First-principles data

crystal  space group  system  method  remark  result  measured
NaSbO2  C2/c  -  GGA-PBE  -  mean electronic relative permittivity 4.339; long-wavelength refractive index (mean over directions) 2.083  -
GaAl3Pb2O8  P1  -  SevenNet-l3i5 (machine-learned potential)  -  transverse speed of sound in a polycrystal 2.492 km/s; elastic Debye temperature 334.8 K  -
Ru  Fm-3m  (1 1 1) surface, 6.6-Å-thick slab  PET-MAD-S 1.6 (machine-learned potential)  -  surface energy 2.41 J/m²  -
orthorhombic FeSe2  -  iodine on the selenium site (I_Se), 1-in-16 replacement  SevenNet-l3i5+D3(BJ) (machine-learned potential)  -  substitution energy 0.82 eV  -
ScSnSbTe4  -  neutral tin on the antimony site (Sn_Sb) in a sheet, vs. pure elements, 28 atoms/cell  SevenNet-l3i5+D3(BJ) (machine-learned potential)  -  formation energy -0.35 eV  -
Bi2O2S  I4/mmm  phosphorus on the oxygen site (P_O), 1-in-10 replacement  SCAN  doubtful: it includes the strain energy of another functional's geometry  substitution energy 5.48 eV  -
GaCoAgO3  Pmn2_1  -  r²SCAN  -  net magnetic moment 0.51 μB per atom  -
ScAlO3  R3c  (11-20) surface, 10.2 Å film  GGA-PBE  -  electron affinity 2.77 eV  -
Si7CGe6  Cm  gallium on the silicon site (Ga_Si) (site 3 of 7), 7.14% Ga substitution  LDA  -  lattice constant a 12.48 Å; lattice constant b 3.771 Å; lattice constant c 11.41 Å; mean distance from the doped site to its 4 nearest neighbours 2.389 Å; change in volume per atom 0.494 %  -
Al2Ga3InN6  Cm  phosphorus on the nitrogen site (P_N) (site 1 of 6), 1-in-12 replacement  GGA-PBE  -  lattice constant a 17.38 Å; lattice constant b 3.288 Å; lattice constant c 5.319 Å; mean distance from the doped site to its 4 nearest neighbours 2.284 Å; change in volume per atom 5.303 %  -
SnPbSr4Ba2O2  P-4m2  -  LDA (VWN)  doubtful: it includes the strain energy of another functional's geometry  energy of mixing from Sr6PbSnO2 and Ba6PbSnO2 in the P4/mmm structure 22.83 meV/atom  -
GaAl2P2As  P3m1  (11-20) surface, 3.9-Å-thick slab  SCAN  doubtful: it includes the strain energy of another functional's geometry  surface energy 0.75 J/m²  -
Al2PAs  P-4m2  (1 0 0) surface, 13.9-Å-thick slab  LDA  -  ionization potential 5.53 eV  -
V2CN  P4/mmm  tantalum on the vanadium site (Ta_V) (next to 4 C and 2 N), 1-in-16 replacement  SevenNet-0 (machine-learned potential)  -  substitution energy -0.37 eV  -
AlGa2P3  P3m1  -  PET-OMAD-S (machine-learned potential)  -  formation energy -0.46 eV per atom  -
Bi2MnSe2Te2  R3m  2D sheet, 1-layer  PBE+D3(BJ)  -  largest spin moment on one atom 4.208 μB  -
B20 MnSi  P2_13  (0 0 1) surface, 4.5-Å-thick slab  LDA  -  net magnetic moment 1.17 μB per atom  -
VTi3O8  P1  neutral missing oxygen atom (Va_O) (site 7 of 8), 36 atoms/cell  GGA-PBEsol  -  net spin moment of the cell 5 μB; largest spin moment on one atom 1.059 μB  -
Zn4CdSSe4  Imm2  (1 0 0) surface, 6.1-Å-thick slab  GGA-PBE  -  mean distance to the nearest neighbour 2.410 Å; distance between the film's outermost nuclei 4.392 Å; shortest distance between two atoms 2.280 Å  -
Zr2HfN3  C2/m  -  rev-vdW-DF2  -  density of states within about 0.4 eV of the Fermi level 0.331 states/eV per atom  -
SnSi5  Pm  -  MACE-MPA-0 (machine-learned potential)  -  bulk modulus 79 GPa  -
Sn2Ge2SeTe3  Pm  2D sheet, number of layers: 2  rev-vdW-DF2  doubtful  electron affinity 3.83 eV  -
W2S3Se  Pm  2D sheet, 1-layer  r2SCAN+rVV10  -  hole mass (harmonic mean over directions) 0.405 m_e  -
HfS2  -  antimony on the sulfur site (Sb_S) in a sheet, 4.17% Sb substitution  GGA-PBEsol  doubtful  calculated widest gap near the Fermi level 0.450 eV  -
Si2CGe  P63mc  -  PBE+D3  -  density of states within about 0.4 eV of the Fermi level 0.183 states/eV per atom  -
Hf3As2S3  P-62m  -  GGA-PBEsol  -  volume 19.8 Å³ per atom  -
SiGe2S6  C2  -  r²SCAN  -  hole mass (harmonic mean over directions) 0.981 m_e  -
Li2GeO3  Cmc2_1  (1 0 0) surface, 14.5-Å-thick slab  GGA-PBEsol  doubtful: it includes the strain energy of another functional's geometry  surface energy 0.60 J/m²  -
NaH6TeO6F  R3  -  HSE  -  calculated widest gap near the Fermi level 5.523 eV; calculated gap between filled and empty levels 5.523 eV  -
Ti2Ga  P63/mmc  -  GGA-PBEsol  -  formation energy -0.45 eV per atom  formation enthalpy -117 kJ/mol (give or take 0.015, by high-temperature direct synthesis calorimetry)
1T-HfSe2  -  2D sheet, number of layers: 2  LDA  -  ionization potential 5.67 eV  -
PbSe  Cmcm  sheet, 2 layers  HSE06@PBE  -  electron affinity 3.23 eV  PbSe (Fm-3m): electron affinity 4.2 eV